SiP, Ge substituting for Si in a sheet, 1 in 32 by HSEsol -> calculated widest gap near the Fermi level 2.114 eV, calculated gap between filled and empty levels 2.114 eV
TiLi2TeO6 [R3] by HSE06 -> calculated widest gap near the Fermi level 4.035 eV, calculated gap between filled and empty levels 4.035 eV [experiment: TiLi2TeO6 (Pnn2): band gap = 3.67 eV]